crystal & symmetry & system & measured & theory & remark & result \\
\hline
Pt7SbS8 & P1 & far pair & - & DFT-HSE06 & doubtful: it includes the strain energy of another functional's geometry & binding energy Eb of the defect pair (negative for attraction) 0.306 eV \\
CaY2Ag6 & P6/mmm, hexagonal & - & - & DFT-r2SCAN & - & DOS within ~0.2 eV of EF 0.583 states/eV per atom \\
Sc4SiSe3(100) & I4/mmm, tetragonal & t_film = 13.5 Å & - & DFT (LDA) & doubtful: it includes the strain energy of another functional's geometry & surface energy 0.8 J m⁻² \\
Y2Pt8P & Cm, monoclinic & - & - & MS-B86bl & - & DOS within ~0.4 eV of EF 0.440 states/eV per atom \\
Pt2PdNi3 & P3m1 & - & - & EAM (force field) & - & VRH shear modulus G 56.82 GPa; E_VRH 154.2 GPa; elastic stiffness coefficient c11 269.2 GPa; elastic stiffness coefficient c12 144.5 GPa; elastic stiffness coefficient c13 126.1 GPa; elastic stiffness coefficient c33 281.1 GPa \\
MgNbGa2 & P4/mmm, tetragonal & Zn-for-Mg substitution (ZnMg), on 1 of 8 sublattice sites & - & SOGGA & doubtful: it includes the strain energy of another functional's geometry & substitution energy E_sub -0.2 eV \\
WMoSSe3 & P2/m & sheet, 2 layers & - & r2SCAN+rVV10 & - & EA 4.2 eV \\
RuPd5Pt3 & Imm2, orthorhombic & - & - & vdW-DF2 & doubtful & DOS within ~0.4 eV of EF 1.506 states/eV per atom; largest on-site spin moment 1.990 μ_B; E_mix (ref. RuPt8 and RuPd8, both I4/mmm) -23.37 meV per atom \\
Ti3MnPd4 & P4/mmm, tetragonal & neutral Mn antisite on the Ti site (MnTi) (8-fold site), 32-atom supercell & - & DFT-r2SCAN & - & DOS within ~0.4 eV of EF 0.553 states/eV per atom; spin polarization near the Fermi level -4.62 %; total magnetic moment per cell 3.659 μ_B; largest on-site spin moment 3.964 μ_B \\
Sc3P2 & Pnma & (010) surface, 5.6 Å film & - & DFT-r2SCAN & - & surface energy 1.7 J m⁻² \\
WNi3Zn2 & P4/mmm & (101) surface, 12.9 Å film & - & AM05 & - & E_vac − EF 4.1 eV \\
GdZnPO(11-20) & R-3m, rhombohedral & t_film = 7.8 Å & - & DFT-r2SCAN & - & EA 2.6 eV \\
HgZn2Se3 & Cc, monoclinic & - & - & DFT-PBEsol & - & B0 60 GPa \\
ZrPtSe4 & C2/m, monoclinic & - & - & rVV10 & - & atomic volume 25 A^3/atom \\
In3SeF7 & P3m1 & sheet, 2 layers & - & OFR2 & doubtful & EA 4.4 eV \\
CoPd5(100) & Cmmm, orthorhombic & t_film = 7.6 Å & - & DFT (LDA) & doubtful: it includes the strain energy of another functional's geometry & surface energy 2.3 J m⁻² \\
Ti2Co3Ni & R-3m & Mo substituting for Ti, 1 in 8 & - & MVS & doubtful: the cells may be in different spin or electronic states, so their differences needn't come from the stated change & DOS within ~0.4 eV of EF 1.080 states/eV per atom \\
Mg3Zn5S5Te3 & P3m1, trigonal & As-for-S substitution (AsS) (site 5 of 5), on 1 of 15 sublattice sites & - & DFT-HSE06 & - & calculated max. energy gap near EF 1.574 eV; calculated gap between the highest occupied and lowest unoccupied levels 0.000 eV \\
LiIn2BiSeS & Imm2 & - & - & DFT-r2SCAN & - & calculated E_gap 0.0 eV \\
CaMnF5 & C2/c, monoclinic & - & - & vdW-DF-cx & not the ground state & calculated max. energy gap near EF 0.625 eV; calculated gap between the highest occupied and lowest unoccupied levels 0.000 eV \\
LaZrGe & P4/nmm, tetragonal & neutral La monovacancy (VLa), 24-atom supercell & - & DFT-r2SCAN & - & DOS within ~0.4 eV of EF 1.065 states/eV per atom \\
HfTaS2Se2 & P3m1 & P substituting for S (next to 3 Hf), 1 in 8 & - & DFT-r2SCAN & doubtful: it includes the strain energy of another functional's geometry & substitution energy E_sub 2.3 eV \\
SrCuSn2 & Cmcm, orthorhombic & - & volume 25.24 Å³/atom (diffraction) & PET-OMat-S (machine-learned potential) & - & atomic volume 26 A^3/atom \\
In4Sn3O12 & P1, triclinic & - & - & DSH & - & onset of the high-absorption region (α ≥ 10/μm) 4.695 eV; reflectivity at 589 nm 10.16 %; index of refraction at 589 nm 1.936; optical extinction coefficient at a wavelength of 589 nm 0.000; index of refraction at 193 nm 2.124; optical extinction coefficient at a wavelength of 193 nm 0.395 \\
In3Ga2Al3P8 & Pm, monoclinic & neutral P self-interstitial (P_{i}), 32-atom supercell & - & r2SCAN+D3(BJ)-ATM & doubtful & total magnetic moment per cell 1 μ_B; largest on-site spin moment 0.188 μ_B \\
α-SnO & P4/nmm & Tl substituting for Sn, 25% Tl & - & r2SCAN+rVV10 & - & DOS within ~0.4 eV of EF 0.158 states/eV per atom \\
L10 VIr & P4/mmm & Zn substituting for V, 1 in 16 & - & DFT-HSE06 & - & DOS within ~0.4 eV of EF 0.687 states/eV per atom \\
K2MnCl4Br2 & I4/mmm, tetragonal & - & - & r2SCAN+rVV10 & - & largest on-site spin moment 3.059 μ_B \\
Cs2GeF2Br2Cl2 & Fmmm & - & - & DFT-PBEsol & doubtful & direction-averaged hole mass mh (harmonic mean) 1.231 mₑ \\
Cd4ZnSe3STe & C2 & - & - & DFT-HSE06 & - & calculated E_gap 1.4 eV \\
CuBi & Pmma, orthorhombic & sheet, layer number N = 1 & - & BEEF-vdW & - & E_vac − EF 4.0 eV \\
In6NSb2PAs2 & Cm, monoclinic & - & - & PET-MAD-S 1.6 (machine-learned potential) & - & B0 57 GPa \\